DFT results

DFT (PBE) run on In5PAs4 (Cm, No. 8), Sn_In (site 2 of 5), site fraction 1/15 (remark: doubtful: it includes the strain energy of another functional's geometry) finished: substitutional energy = 0.70 eV
DFT (PBE) run on Ti2Pt2AlP (R3m, No. 160), Au_Pt (next to 1 Al, 3 P and 4 Ti), site fraction 1/8 finished: substitutional energy = 2.26 eV
DFT-LDA run on Zr2Ir (I4/mcm, No. 140), Si_Ir, site fraction 1/8 (remark: doubtful: it includes the strain energy of another functional's geometry) finished: substitutional energy = -0.24 eV
SevenNet-0 (machine-learned potential) run on LaLuRh6B4 (P6/mmm, No. 191) finished: elastic stiffness constant C44 = 71.85 GPa, max. Γ phonon freq. (computed cell) = 565.8 cm-1, enthalpy of mixing ΔH_mix from the P6/mmm end members LaRh3B2 and LuRh3B2 = 3.708 meV per atom, VRH Poisson's ratio = 0.352, speed of sound (longitudinal, polycrystalline) = 5.365 km s⁻¹, polycrystalline transverse sound velocity = 2.564 km s⁻¹
DFT (r2SCAN) run on Al2CO (P-6m2) finished: calculated energy gap = 2.47 eV
DFT (PBE) run on Sn2ZrPtS4Se4, neutral Va_Sn in a sheet, 36-atom simulation cell finished: valence band maximum below the vacuum level = 5.90 eV
DFT-LDA run on Bi2In2As3Br3, neutral Va_Br (site 3 of 3) in a sheet, supercell size: 20 atoms, reference: pure elements (remark: doubtful: it includes the strain energy of another functional's geometry) finished: E_f = 1.84 eV
DFT (PBEsol) run on Zr3Ti4N7 (C2/m, No. 12), neutral Va_N (site 4 of 4), supercell size: 42 atoms, reference: pure elements finished: E_f = 3.11 eV
DFT (PBE) run on In (P6_3/mmc, No. 194), (0001) face, 13.8 Å thick film finished: average nearest-neighbor distance ⟨dNN⟩ = 3.363 Å, film thickness measured between the outermost atomic centers = 10.99 Å, shortest nearest-neighbor distance = 3.349 Å
DFT (PBE) run on Ge3SSeTe (Cm, No. 8) (remark: doubtful: the gap is so narrow that the bands may be crossed or inverted) finished: calculated Eg^dir = 0.099 eV
DFT-LDA run on rock-salt ThS finished: average volume per atom = 22.3 A^3/atom [experimental value: volume = 22.80 Å³/atom (diffraction)]
DFT (PBEsol) run on Mg4PdZn (C2/m, No. 12), (100) face, 15.1 Å thick film finished: DOS near EF (about ±0.2 eV) = 0.304 states/eV per atom
HSE06@PBE run on CaMg2Sb2, thin film exposing the (0001) face, thickness of about 8 Å, with substitution of the outermost Mg by Cd finished: valence band maximum below the vacuum level = 4.38 eV
DFT (PBE) run on HfZrCN (P4/mmm, No. 123), neutral H_i, 32-atom simulation cell finished: DOS near EF (about ±0.4 eV) = 0.244 states/eV per atom
DFT (r2SCAN) run on InGaAl4P6 (C222, No. 21) (remark: doubtful: it includes the strain energy of another functional's geometry) finished: formation energy = -0.64 eV atom⁻¹
DFT-LDA run on NiCoS2 (P-3m1), (10-10) surface, 8.7 Å film finished: calculated energy gap = 0.00 eV
PBE+D3(BJ) run on In3TeSeS (Cm, No. 8), 2D form, 1L nanosheet finished: calculated Eg^dir = 1.546 eV
DFT (PBEsol) run on MgSiO3 (C2/m, No. 12) finished: shortest nearest-neighbor distance = 1.623 Å
DFT (r2SCAN) run on Ag2S (Cmcm, No. 63), (010) face, 3.5 Å thick film finished: average nearest-neighbor distance ⟨dNN⟩ = 2.391 Å, film thickness measured between the outermost atomic centers = 2.942 Å, shortest nearest-neighbor distance = 2.365 Å
DFT-LDA run on PbCdSeTe (R3m) finished: elastic stiffness constant C33 = 80.52 GPa, elastic stiffness constant C44 = 30.58 GPa, VRH Poisson's ratio = 0.317
DFT (r2SCAN) run on Nb3Te4 (P6_3/m, No. 176), (0001) face, 9.1 Å thick film finished: DOS near EF (about ±0.2 eV) = 0.917 states/eV per atom
rev-vdW-DF2 run on TiMoTe4 (P-6m2, No. 187) finished: DOS near EF (about ±0.4 eV) = 0.409 states/eV per atom
DFT-LDA run on MoSeTe (R3m) finished: mh* (harmonic average over directions) = 1.074 m₀, Voigt–Reuss–Hill shear modulus = 32.61 GPa, modulus of elasticity (Hill average) = 80.26 GPa, elastic stiffness constant C11 = 162.9 GPa, elastic stiffness constant C12 = 42.12 GPa
DFT (PBEsol) run on WC-type VN, (11-20) face, 8.2 Å thick film (remark: doubtful: it includes the strain energy of another functional's geometry) finished: specific surface energy = 3.59 J/m^2
DFT (PBE) run on SnGe2 (P-6m2, No. 187), neutral Ge_i, 36-atom simulation cell (remark: doubtful) finished: total spin magnetic moment of the cell = 0.371 μ_B, maximum local spin moment = 0.027 μ_B
DFT (PBE) run on Si2COS (Cc) (remark: doubtful) finished: CBM effective mass = 0.62 m₀
vdW-DF-cx run on Li2AgPd (Fm-3m), (110) surface, 8.4 Å film (remark: doubtful: it includes the strain energy of another functional's geometry) finished: specific surface energy = 0.96 J/m^2
DFT (PBEsol) run on In2Ga2P3Sb (Cmm2) finished: lattice parameter a = 8.175 Å, cell length b = 8.248 Å, lattice parameter c = 5.856 Å
DFT (PBE) run on RhPt (R-3m), (10-10) surface, 4.7 Å film finished: specific surface energy = 2.11 J/m^2
PET-OMAD-S (machine-learned potential) run on B2 RuTi (Pm-3m) finished: average volume per atom = 14.1 A^3/atom [experimental value: volume = 14.47 Å³/atom (diffraction)]
PBE+D3(BJ) run on WTe2 (Pmn2_1, No. 31) finished: average volume per atom = 24.7 A^3/atom
DFT (r2SCAN) run on GeSiN2O (P2_1, No. 4), Al_Si, site fraction 1/6 finished: calculated widest gap in the density of states around EF = 4.065 eV, calculated E_gap (HOMO-LUMO) = 0.059 eV